We ran HSE06 hybrid DFT on orthorhombic NaRb3Cs2Se3 in Amm2, no. 38 and found that its computed least direct gap is 2.61 eV.

We ran r2SCAN meta-GGA on hexagonal GdHTe in P-6m2, no. 187 and found that its largest atomic moment is 6.91 μB, its magnetisation is 0.00 T and its lead of parallel spins over the best other order is -6 meV per magnetic atom.

When hexagonal Hg4Cu2Sc3 in P-6, no. 174 is calculated with r2SCAN meta-GGA, the net moment is 0.00 μB per atom.

We ran r2SCAN meta-GGA on orthorhombic RuMnRe in Amm2, no. 38 and found that its energy of formation is 0.01 eV per atom.

When hexagonal Ga3CuRuLa in P-6m2, no. 187 is calculated with r2SCAN meta-GGA, the net moment is 0.00 μB per atom.

When cubic Ni3Th3Sb4 in I-43d, no. 220 is calculated with GGA-PBE, the net moment is 0.00 μB per atom.

When Lu3HgN in Pm-3m is calculated with r2SCAN meta-GGA, the density is 12.31 g/cm³, the cohesive energy is 4.75 eV/atom and the states at Fermi level is 0.09 per eV per atom.

When LuCu3S3 in R-3 is calculated with r2SCAN meta-GGA, the volume is 17.0 Å³ per atom.

We ran G0W0 from r2SCAN, before the exciton on beta-GaLiO2 and found that its computed band gap by G0W0, before the exciton is 6.13 eV.

When monoclinic GeP in C2/m is calculated with HSE06 hybrid DFT, the computed band gap is 1.48 eV. As measured, it has a band gap of 0.9 eV.

When tetragonal Ba2AsF in P4/nmm, no. 129 is calculated with r2SCAN+rVV10, the volume is 29.3 Å³ per atom.

We ran band alignment (HSE06, as a correction to r2SCAN) on the (010) surface of MgSnN2 in Pna21 (against: water) and found that its margin for making hydrogen at pH 7 by HSE06 is 0.31 eV, its margin for making oxygen at pH 7 by HSE06 is 0.78 eV and its limiting margin for splitting neutral water by HSE06 is 0.31 eV.

When tetragonal RhRuKSb2 in P4/nmm, no. 129 is calculated with r2SCAN meta-GGA, the bulk modulus is 37 GPa.

When rhombohedral SnPbTe2 in R-3m, no. 166 is calculated with r2SCAN+rVV10, the shear modulus is 30 GPa and the Young's modulus is 73 GPa.

When orthorhombic VK2As2 in Ibam, no. 72 is calculated with r2SCAN meta-GGA, the energy of formation is -0.68 eV per atom.

When triclinic Bi2BaF8 in P1, no. 1 is calculated with GGA-PBE, the computed band gap is 4.71 eV.

We ran r2SCAN meta-GGA on hexagonal PtCo3 in P6_3/mmc, no. 194 and found that its net moment is 1.52 μB per atom.

We ran GGA-PBEsol on AlB2-type TaB2 (compare: mixture) and found that its volume in PBEsol is 9.03 Å³ per atom and its formation energy in PBEsol is -0.716 eV per atom. When it is measured, the volume is 8.93 Å³/atom (diffraction) and the formation enthalpy is -209.2 kJ/mol (hexagonal, 298 K).

We ran r2SCAN meta-GGA on PaRh6GeAs3 in P-6m2 and found that its density is 11.10 g/cm³, its energy above competing phases is 30 meV/atom, its cohesive energy is 5.35 eV/atom and its states at Fermi level is 0.47 per eV per atom.

We ran GGA-PBE on SrSi2 in P4332 and found that its energy of formation is -0.36 eV per atom. When SrSi2 (I41/amd) is measured, the formation enthalpy is -120.9 kJ/mol (298 K, Knudsen effusion mass spectrometry and weight loss).

When tetragonal CuBiNdO4 in I4mm, no. 107 is calculated with vdW-DF3-opt2, the mean voltage with Li down to 1.5 V is 2.02 V and the capacity for Li down to 1.5 V is 279 mAh/g.

When La2PtCuSn4 in I-42m is calculated with r2SCAN meta-GGA, the net moment is 0.00 μB per atom.

We ran r2SCAN meta-GGA on KRhP in P4/nmm and found that its net moment is 0.00 μB per atom.

We ran r2SCAN meta-GGA on trigonal CuYSe2 in P3m1, no. 156 and found that its density is 5.58 g/cm³, its energy above competing phases is 12 meV/atom and its cohesive energy is 4.69 eV/atom. In experiments on CuYSe2 (trigonal, P-3), the density is 5.57 g/cm³ (X-ray).